HgZnSe2 (Pmn21)
functional: r²SCAN+rVV10
slope of Eg versus pressure: 37.6 meV/GPa
computed bandgap volume deformation potential αV: -2.21 eV
computed direct-gap volume deformation potential aV: -2.21 eV
bulk modulus under hydrostatic loading: 58.9 GPa

Pd4Zn3 (No. 148)
functional: r2SCAN
Im ε_inter at ħω = 0.5 eV: 61
Im ε_inter at ħω = 0.75 eV: 54
Im ε_inter at ħω = 1 eV: 32
Im ε_inter at ħω = 1.25 eV: 25
Im ε_inter at ħω = 1.5 eV: 19
Im ε_inter at ħω = 2 eV: 14

RhCu2Zn (No. 119)
functional: r2SCAN
cell volume per atom: 12.5 Å3/atom

Cu2O (Cmcm)
functional: r2SCAN
hole effective mass along the b axis: 0.72 mₑ
hole effective mass along the a axis: 1.4 mₑ
effective mass of holes in the c direction: 2.2 mₑ
measured: Cu2O (Pn-3m): hole mass 0.58 m_e (cyclotron resonance); Cu2O (cuprite, Pn-3m): hole mass 0.58 m_e

CaMg2Cu (Cmcm)
functional: r2SCAN
cell volume per atom: 22.9 Å3/atom

NiPdSe2 (P-1)
functional: HSE06
computed bandgap: 0.58 eV

Sc2Hf2Zr3 (No. 12)
functional: r2SCAN
magnitude of the Hf quadrupole coupling constant: 1225 MHz
highest zero-field quadrupole resonance frequency of the Hf nuclei: 243 MHz

Hf4AlGe7 (I-4m2)
functional: r2SCAN
volume-normalized absorption cross section of a small nanosphere in water (400–700 nm): 9.7 μm²/μm³
volume-normalized absorption cross section of a small nanosphere in water (700–1350 nm): 3.2 μm²/μm³

Zr6CoGa2H10 (P-62c)
functional: r2SCAN
formation energy from the elements: -0.51 eV/atom

MnCo (No. 74)
functional: r2SCAN
unscreened free-carrier plasma energy ħω_p: 5.17 eV
lowest principal unscreened plasma frequency: 5.02 eV
lowest plasmon excitation energy: 15.37 eV
solar energy absorption of an opaque layer: 44 %
light transmittance τv of a 10 nm layer: 26 %
spectral width of the hyperbolic regime: 0.00 eV

CoNi6Sn (No. 187)
functional: r2SCAN
Im ε_inter at ħω = 0.5 eV: 113
Im ε_inter at ħω = 0.75 eV: 71
Im ε_inter at ħω = 1 eV: 48
Im ε_inter at ħω = 1.25 eV: 37
Im ε_inter at ħω = 1.5 eV: 34
Im ε_inter at ħω = 2 eV: 22

Ti2Fe3Sn (No. 194)
functional: r2SCAN
site-resolved magnetic moment (Ti): -1.13 μ_B
site-resolved magnetic moment (Fe): 2.47 μ_B

CaMg4Cu (No. 51)
functional: r2SCAN
density of states at the Fermi energy: 0.41 per eV per atom

La3IrO7 (No. 63)
functional: r²SCAN shifted to the HSE06 gap
refractive index n (λ → ∞): 2.38
clamped-ion dielectric permittivity ε(∞): 5.67
real part of the complex refractive index at 589 nm: 2.80
double refraction at long wavelengths: 0.116
birefringence at 589 nm: 0.759
lowest photon energy with direct absorption coefficient α_dir ≥ 1 μm⁻¹: 1.40 eV

CaZrTeO6 (No. 163)
functional: r2SCAN
electron band mass: 1.00 mₑ

NiRhZnSn (No. 216)
functional: r2SCAN
dNN(Ni–Sn): 2.65 Å
dNN(Ni–Zn): 2.65 Å
dNN(Rh–Zn): 2.65 Å

CsRbGd2Te4 (P-6m2)
functional: r²SCAN+rVV10
dNN(Gd–Te): 3.13 Å
dNN(Rb–Te): 3.62 Å
dNN(Cs–Te): 3.77 Å

MgCoF6 (No. 148)
functional: r²SCAN+U
density of states effective mass for electrons: 26 mₑ
effective density of states in the conduction band at 300 K: 3.4e+21 cm⁻³
spacing of the two lowest conduction bands in the spin channel of the CBM: 0.41 eV
effective hole mass: 11 mₑ
m*_DOS,h: 14 mₑ
Nv at 300 K: 1.3e+21 cm⁻³

alpha-Pb3V2O8
functional: r2SCAN
electronic band gap at the r2SCAN level without SOC: 3.17 eV

Cs2Tl2MgBr6 (C2/m)
functional: r²SCAN with spin–orbit coupling
r²SCAN energy gap with spin-orbit interaction: 3.30 eV

Li2MnP2O7 (No. 14)
functional: r²SCAN+U
⟨V_Bader⟩(Li): 3.2 Å3
⟨V_Bader⟩(Mn): 10.2 Å3
⟨V_Bader⟩(P): 2.8 Å3
⟨V_Bader⟩(O): 15.7 Å3

Rb3NpGe2O8 (No. 12)
functional: r²SCAN+U
Rb 4p electron count per atom (filled states): 6.0
Rb 4p-band center vs. VBM (occupied states): -9.56 eV
Np 6d electron count per atom (filled states): 1.6
Np 6d-band center vs. VBM (occupied states): -3.78 eV
Np 5f electron count per atom (filled states): 3.6
Np 5f-band center vs. VBM (occupied states): -1.49 eV

K2(O2)Cl (No. 139)
functional: r2SCAN
magnetic moment: 0.00 μ_B/atom

Ga2TeSe2 (No. 9)
functional: r²SCAN+rVV10
shear modulus G: 20.2 GPa
Young's modulus: 50.1 GPa
Poisson's ratio ν: 0.24
mass per unit volume: 5.16 g/cm³
bulk modulus under hydrostatic loading: 31.1 GPa
universal anisotropy index (5G_V/GR + KV/KR − 6): 0.37

MgCo2RuC (No. 123)
functional: r2SCAN
d ln M/d ln V: 1.75
bulk modulus under hydrostatic loading: 186 GPa

BaMnSb2 (I4/mmm)
functional: r²SCAN+rVV10
d ln M/d ln V: 0.21
bulk modulus under hydrostatic loading: 41.9 GPa

C12H24B2F8Na5NdO21 (R32)
functional: r²SCAN+rVV10
energy separation between the two highest valence bands: 0.00 eV

AuCl3 (No. 14)
functional: r²SCAN with spin–orbit coupling
valence-band spin splitting Δv: 0.00 meV
k-linear spin-splitting coefficient of the valence band: 0.00 eV Å
conduction-electron spin splitting: 0.00 meV
spin-splitting coefficient α for conduction electrons: 0.00 eV Å

Co2NiCu (No. 99)
functional: r2SCAN
Im ε_inter at ħω = 0.5 eV: 53
Im ε_inter at ħω = 0.75 eV: 64
Im ε_inter at ħω = 1 eV: 48
Im ε_inter at ħω = 1.25 eV: 32
Im ε_inter at ħω = 1.5 eV: 26
Im ε_inter at ħω = 2 eV: 16

ScCo2Sn2 (No. 59)
functional: r2SCAN
Sc 3d contribution to N(EF) in states per eV per Sc atom: 0.39
Co 3d contribution to N(EF) in states per eV per Co atom: 0.76
Sn 5s contribution to N(EF) in states per eV per Sn atom: 0.024
Sn 5p contribution to N(EF) in states per eV per Sn atom: 0.27

RbErBeSe3 (Cmcm)
functional: r²SCAN+rVV10
formation energy from the elements: -1.64 eV/atom

C14H32MgN10O16 (No. 2)
functional: HSE06
computed bandgap: 3.32 eV